Computed values

crystal	symmetry	theory	mean atomic volume [Å³ per atom]	observed
titanium fluoride TiF2	Fm-3m, #225	r²SCAN+rVV10	11	volume 11.42 Å³/atom (diffraction)
mercury rhenium oxide HgReO4	P-1, #2	r²SCAN+rVV10	17	-
scandium iodide ScI3	P6_3/mcm, #193	r²SCAN+rVV10	39	-
Be2AlAsSe2	Pmn21	r²SCAN+rVV10	19	-
thorium magnesium silicide Th3Mg2Si3	P6_3/mcm, #193	r²SCAN	24	-
ytterbium bromide YbBr2	Pbcn, #60	r²SCAN+rVV10	32	YbBr2 (Pnnm): volume 33.46 Å³/atom (diffraction)
Hf3Re	Immm	GGA-PBEsol	19	-
intermetallic Li8SrAg	R-3m, #166	r²SCAN	23	-
magnesium zinc boride Mg3Zn5B	P-62m, #189	GGA-PBEsol	15	-
potassium lithium copper arsenide KLi2Cu3As2	R-3m, #166	r²SCAN+rVV10	18	-
Li2RhIr	P-6m2	r²SCAN	13	-
rubidium palladium gold phosphide RbPd4AuP2	I4/mmm, #139	r²SCAN	26	-
tin fluoride SnF2	P4/nmm, #129	r²SCAN+rVV10	15	SnF2 (P212121): volume 18.11 Å³/atom (diffraction)
rubidium copper titanium selenide Rb2Cu2TiSe4	Ibam, #72	r²SCAN+rVV10	25	-
cesium copper silver phosphide Cs4CuAgP2	C2/m, #12	r²SCAN	34	-
potassium cadmium tin phosphide K2Cd2SnP	P4mm, #99	r²SCAN	29	-